Measurements on NaSn2As2 (R-3m) find a volume of 25.55 Å³/atom (diffraction). According to BLYP, rhombohedral NaSn2As2 (space group R-3m) has an atomic volume of 29.4 Å³/atom.

At the PET-MAD-S 1.6 (machine-learned potential) level, Ba2SnTiO6 (space group Amm2) (-0.5% biaxial strain in the (001) plane) shows an atomic volume of 13.5 Å³/atom.

At the LDA level, tetragonal Li5GaN2Te (space group P4/mmm) shows an atomic volume of 14.8 Å³/atom.

At the r2SCAN level, K4ZnBiAs (space group R3m) (+1% biaxial strain in the (10-10) plane) shows an atomic volume of 41.2 Å³/atom.

At the PET-OMat-S (machine-learned potential) level, cubic MnPtP (space group F-43m) shows an atomic volume of 16.7 Å³/atom.

At the PET-OMat-S (machine-learned potential) level, rhombohedral Fe2InO4 (space group R-3m) (+3% biaxial strain in the (0001) plane) shows an atomic volume of 12.9 Å³/atom.

Experimentally, unstrained SrTiO3 (Pm-3m) has a volume of 11.91 Å³/atom (diffraction). At the PBE level, cubic SrTiO3 (space group Pm-3m) (-2.4% uniaxial strain along [110]) shows an atomic volume of 12.0 Å³/atom.

When MnSe (P63mc) is measured, the volume is 24.70 Å³/atom (diffraction). According to RPBE, MnSe (space group P63mc) (remark: not the ground state) has an atomic volume of 27.2 Å³/atom.

According to PBE+D3(BJ), orthorhombic Ru2Cl5Br (space group Amm2) (+1.5% biaxial strain in the (001) plane) has an atomic volume of 23.6 Å³/atom.

At the MS2 level, cubic LiNiAl2 (space group Fm-3m) shows an atomic volume of 12.5 Å³/atom.

At the rev-vdW-DF2 level, hexagonal WAsBr (space group P-6m2) shows an atomic volume of 19.8 Å³/atom.

According to PBE, monoclinic Na2InCrO4 (space group C2/m) (-0.75% biaxial strain in the (001) plane) has an atomic volume of 11.6 Å³/atom.